{"compound": "fluorite-type strontium bromide", "method": "DFT (r2SCAN)", "atomic volume [Å³/atom]": 34, "measured": "SrBr2 (P4/n): volume 32.08 Å³/atom (diffraction)"}
{"compound": "CsSc5AlTe2", "space_group": "No. 123", "method": "DFT (PBE)", "atomic volume [Å³/atom]": 29}